| Formula | Space group | System | expt. | Functional | Remark | Result |
|---|---|---|---|---|---|---|
| WVS4 | C2/m | sheet, 4 layers | - | PBE+rVV10L | - | work function 5.9 eV |
| Mg3SSeTe | Imm2 | (100) surface, 8.5 Å film | - | hybrid DFT (HSE06) | - | theoretical band gap 3.0 eV |
| orthorhombic Mo1 N2 W1(100) slab | No. 58 | 9.8 Å thick film | - | PBE+rVV10L | - | work function 4.6 eV |
| cubic Bi3 Sr1(111) slab | No. 221 | 11.5 Å thick film | - | DFT (PBEsol) | - | work function 3.7 eV |
| Ga4Se3S | - | sheet | - | DFT (PBEsol) | - | lattice constant a 3.713 Å; lattice constant b 6.428 Å; height between the outermost atoms 4.852 Å |
| tetragonal Al2 K1 Na1 Te4 | No. 97 | - | - | hybrid DFT (HSE06) | - | theoretical band gap 2.2 eV |
| monoclinic Mo1 S2 Se2 W1 | No. 6 | - | Mo1 S2 Se2 W1 (alloy, P63/mmc): optical gap 1.74 eV (nanostructure, UV-Vis absorbance) | vdW-DF | - | theoretical smallest direct gap 1.519 eV |
| monoclinic zinc zirconate | No. 12 | - | - | DFT (PBE) | - | lattice constant a 12.69 Å; lattice constant b 3.273 Å; lattice constant c 6.957 Å; density 4.966 g/cm³; mean distance to the nearest neighbour 2.004 Å; β of the conventional cell 108.8 ° |
| rutile hafnium oxide(001) slab | No. 136 | 8.0 Å thick film | - | DFT-LDA | doubtful: it includes the strain energy of another functional's geometry | surface energy 2.4 J/m² |
| Sc4AlN5 | Immm | - | - | LAK | doubtful | electron effective mass 0.32 electron masses |
| monoclinic O5 Sn1 W1 | No. 6 | tantalum-for-tungsten substitution (site 1 of 2), 1 in every 4 substituted | - | DFT (r2SCAN) | - | theoretical widest gap near the Fermi level 2.039 eV; theoretical gap between filled and empty levels 0.000 eV |
| TaNi3 | Pmmn | Hf substituting for Ta, 1 in 8 | - | DFT (r2SCAN) | doubtful: it includes the strain energy of another functional's geometry | substitution energy -0.4 eV |
| trigonal C1 Ge2 Si3 | No. 156 | - | - | PET-OMat-S (machine-learned potential) | - | formation energy 0.3 eV per atom |
| trigonal H2 Mg2 O3 | No. 164 | neutral oxygen interstitial, 28-atom supercell, elemental reference states | - | DFT-LDA | doubtful: it includes the strain energy of another functional's geometry | formation energy 0.9 eV |
| orthorhombic C1 Li1 | No. 71 | boron-for-carbon substitution, 1-in-16 doping, with -1.5% equibiaxial strain parallel to (100) | - | mBJ | - | theoretical gap between filled and empty levels 2.372 eV |
| Ge2 Mo1 O6 Si1 | - | nanosheet | - | DFT (PBE) | - | magnetic moment 0.2 μB per atom |